Simulation summary

KTaTe2 (space group P63/mmc) | HSE06 | calculated band-gap energy: 1.0 eV
MgKBr3 (space group R-3) | HSE06 | calculated band-gap energy: 5.6 eV
Ni2AsS (space group P-6m2) | PBEsol | calculated band-gap energy: 0.0 eV
SnV6O8F6 (space group C2/m) | r²SCAN | calculated band-gap energy: 0.3 eV
NdNa3Cl6 (space group R3) | DD-r²SCANH (remark: 4f levels left out) | calculated band-gap energy: 8.6 eV
Cr5GaSe8 (space group C2/m) | HSE06 | calculated band-gap energy: 0.8 eV
InAsTe (space group Pnma) | HSE06 | calculated band-gap energy: 0.7 eV
lithium metavanadate (space group R3c) | HSE06 | calculated band-gap energy: 3.8 eV; vs experimental value: LiVO3 (C2/c): band gap = 3.1 eV (powder, 295 K, diffuse reflectance)
Ga3Ca2Si3O12F (space group P21/m) | G0W0 with spin-orbit coupling | calculated band-gap energy: 6.9 eV
kesterite CZGS (space group I-4) | HSE06 | calculated band-gap energy: 1.9 eV; vs experimental value: band gap = 2.25 eV (single crystal, spectroscopic ellipsometry at room temperature)
Ta2V3Ge (space group P63/mmc) | r²SCAN | calculated band-gap energy: 0.0 eV
Mg2Ge3O8 (space group P63mc) | HSE06 | calculated band-gap energy: 4.8 eV
Al3Ga2SeI9 (space group P1) | HSE06 | calculated band-gap energy: 4.0 eV
Al2PN (space group I-42d) | DD-r²SCANH | calculated band-gap energy: 2.6 eV
V3Mg3BaTlO12 (space group C2/c) | r²SCAN | calculated band-gap energy: 2.5 eV
InCaCsS3 (space group Pnma) | vdW-DF3-opt2 | calculated band-gap energy: 1.9 eV
Mg5HfO4(BO3)2 (space group P2/m) | HSE06 | calculated band-gap energy: 4.0 eV
Sn7PbO16 (space group P2) | HSE06 | calculated band-gap energy: 2.6 eV
LiCa7Y2BiS4F16 (space group I4mm) | HSE06 | calculated band-gap energy: 0.9 eV
NbKS2 (space group P21/m) | HSE06 | calculated band-gap energy: 0.0 eV
Li2Ca3Pr3Zn4 (space group P4/mmm) | r²SCAN (remark: 4f levels left out) | calculated band-gap energy: 0.0 eV
ZnIn4ON4 (space group Cmc21) | r²SCAN+rVV10 | calculated band-gap energy: 0.2 eV
TaTiGaO6 (space group P42nm) | HSE06 | calculated band-gap energy: 3.6 eV
C16H20B2N2 (space group P-1) | HSE06 | calculated band-gap energy: 2.5 eV
CdMgTe2 (space group I-42d) | r²SCAN+rVV10 | calculated band-gap energy: 2.1 eV
Ge2Te (space group Cmcm) | r²SCAN+rVV10 | calculated band-gap energy: 0.0 eV
Bi2Se3 (space group R-3m) | HSE06+D3 | calculated band-gap energy: 0.6 eV; vs experimental value: band gap = 0.27 eV (tetradymite, 298 K)
LiGaGe2Si5As2 (space group P3m1) | HSE06 | calculated band-gap energy: 0.1 eV
MoWO4 (space group P-421m) | r²SCAN+U | calculated band-gap energy: 1.6 eV
Bi3In (space group Pm-3m) | r²SCAN+rVV10 | calculated band-gap energy: 0.0 eV
cubic VCsF3 | HSE06 | calculated band-gap energy: 4.9 eV
ZrSe2S (space group P21/m) | TASK | calculated band-gap energy: 1.1 eV